[r2SCAN+U] Mg1 Mo1 O3 (Pnma, orthorhombic): shear modulus = 86 GPa, Young's modulus = 225 GPa
[r2SCAN+D4] C₄H₂ON₃ClF₆ (P2₁/c, monoclinic): density = 1.85 g/cm³, energy above competing phases = 93 meV/atom
[r2SCAN+rVV10] Cu6TiWS8 (F-43m): formation energy = -0.66 eV per atom
[r2SCAN] full-Heusler Co₂FeSn, (100) facet: surface energy = 1.67 J/m²
[r2SCAN] B4 Mo2 Ti3 W1 (Amm2, orthorhombic): formation energy = -0.72 eV per atom
[r2SCAN] L21 Cu₂MnAl: largest atomic moment = 3.73 μB, magnetisation = 0.86 T, size of the spin polarisation at Fermi level = 9 %, lead of parallel spins over the best other order = 96 meV per magnetic atom [lab value: ordered moment 3.7 μB (for Mn, 77 K, neutron diffraction), saturation magnetisation 0.912 T (low temperature, T to 0 K)]
[r2SCAN+U+rVV10] Ca1 O8 V3 (C2/m, monoclinic): shear modulus = 41 GPa, Young's modulus = 103 GPa
[r2SCAN] P1 Sc1 Ti1 (P4/nmm, tetragonal): shear modulus = 79.6 GPa, Young's modulus = 197 GPa
[r2SCAN] Al1 K1 O3 Rb2 (Cmme, orthorhombic), (201) facet: surface energy = 0.54 J/m²
[r2SCAN+rVV10] ordered Hg₀.₅Cd₀.₅O (C2/m, monoclinic): net magnetic moment = 0.00 μB per atom
[r2SCAN+U] Mn2GeO4 (Pbam): shear modulus = 73 GPa, Young's modulus = 194 GPa
[r2SCAN] MgZr2O5 (Cmcm): volume = 13.5 Å³ per atom